First-principles data

Mg3Zn2O5 [C2/m, monoclinic], (010) biaxial strain, ε = -0.75% / GGA-PBEsol / lowest optical phonon frequency at Γ (imaginary shown as negative): 136.8 cm^-1
Sr3Al [P4/mmm, tetragonal] / GGA-PBEsol (remark: without LO-TO splitting) / ω_max(Γ): 182 cm^-1
InVO4 [Cmcm] / mTASK / theoretical bandgap: 4.12 eV
InGa3Te3S [P3m1, trigonal], P = 1.5 GPa / r²SCAN+D3(BJ) (remark: without LO-TO splitting) / ω_max(Γ): 299 cm^-1
Y2SnS [R-3m, rhombohedral] / HSE06 / second-order elastic constant C44: 37.30 GPa
β-molybdenum disilicide, [1-100], [0001] shear strain component = +5.4% / GGA-PBEsol (remark: without LO-TO splitting) / ω_max(Γ): 420 cm^-1; vs measured: unstrained MoSi2 (I4/mmm): highest zone-centre phonon = 440 cm⁻¹ (Raman scattering)
CaTaNO2 [P4mm] / LDA (remark: doubtful: it includes the strain energy of another functional's geometry) / E_f: -2.70 eV per atom
Na2LiInBrCl5 [P1, triclinic] / TASK / conduction-band effective mass: 2.17 m₀
RbSrCO3F [P-6m2, hexagonal], (10-10) biaxial strain, ε = -1% / r²SCAN / cell length c: 4.746 angstrom / density ρ: 3.651 g cm⁻³ / mean nearest-neighbour (NN) spacing: 1.835 angstrom / minimum distance from F to its nearest neighbors: 2.373 angstrom / distance from fluorine to the furthest atom in its first coordination sphere: 2.373 angstrom / strain component in the direction normal to (10-10): 0.643 %; vs measured: unstrained RbSrCO3F (P-6m2): a = 5.3, c = 4.79 Å
CuAuC8N6 [Cm, monoclinic] / PET-OMAD-S+D3(BJ) (machine-learned potential) (remark: doubtful: it relaxed to a cell whose proportions differ from the given one's by over 8%) / atomic volume: 13.9 Å³/atom
AgAlGeS4 [I-4, tetragonal] / GGA-PBEsol / second-order elastic constant C13: 35.91 GPa / second-order elastic constant C33: 58.56 GPa / second-order elastic constant C44: 27.77 GPa / Voigt-Reuss-Hill Poisson ratio ν_VRH: 0.291 / vL (polycrystal): 4.194 km s⁻¹ / transverse elastic wave velocity in the polycrystal: 2.277 km s⁻¹
W4Nb3Mo [Cm, monoclinic] / GGA-PBEsol / density of states within about 0.4 eV of the Fermi energy: 0.530 states/eV per atom / G_VRH: 110.3 GPa / VRH Young's modulus: 290.4 GPa / highest Gamma-point phonon wavenumber of the calculated cell: 281.1 cm^-1 / alloy formation enthalpy from the P21/m parent compounds WMo and WNb: -29.73 meV per atom / Voigt-Reuss-Hill Poisson ratio ν_VRH: 0.316
Co2B (dicobalt boride) [I4/mcm, tetragonal], (001) biaxial strain, ε = -0.8% / LDA / net spin moment: 0.57 μB/atom; vs measured: unstrained Co2B (I4/mcm): saturation moment per atom = 0.507 μB (printed per 3d atom)
Ba4N2HBr [R-3m], +1.5% biaxial strain in the (0001) plane, other dimensions held / GGA-PBEsol (remark: without LO-TO splitting) / ω_max(Γ): 684 cm^-1
LaGaSe2 [P21] / HISS+SOC / atomic volume: 25.0 Å³/atom
Cr2Ir5Au [I4/mmm, tetragonal] / LDA / density of states within about 0.4 eV of the Fermi energy: 1.037 states/eV per atom / spin polarization around the Fermi energy: 42.82 % / largest local spin magnetic moment μ_spin: 1.864 μB
AlBiO2 [C2/m, monoclinic] / GGA-PBEsol / density of states within about 0.4 eV of the Fermi energy: 0.138 states/eV per atom
Sc4AsS3 [I4/mmm] / PET-OMAD-S (machine-learned potential) / E_f: -1.89 eV per atom
MgHf3N [Pm-3m] / N12 / density of states within about 0.2 eV of the Fermi energy: 0.477 states/eV per atom / G_VRH: 84.19 GPa / VRH Young's modulus: 212.8 GPa / second-order elastic constant C11: 256.6 GPa / second-order elastic constant C12: 97.17 GPa / second-order elastic constant C44: 87.30 GPa
Ca2Pd2Li [Immm, orthorhombic] / r²SCAN / density ρ: 4.648 g cm⁻³ / mean nearest-neighbour (NN) spacing: 2.770 angstrom / unit-cell parameter a: 4.239 angstrom / lattice parameter b: 5.790 angstrom / cell length c: 8.730 angstrom / mean bond length between the Li site and its 4 nearest neighbours: 2.597 angstrom
La2PtCuC [P4/mmm, tetragonal] / HISS / atomic volume: 22.3 Å³/atom
ZrS2 (zirconium disulfide) [P6_3mc, hexagonal] / LDA / theoretical smallest direct gap: 1.425 eV
In2Ge2Ga2Te5Se [Amm2, orthorhombic] / HISS / density of states within about 0.4 eV of the Fermi energy: 0.286 states/eV per atom
Ba2ZnSeO6 [Fm-3m] / r²SCAN / atomic volume: 12.7 Å³/atom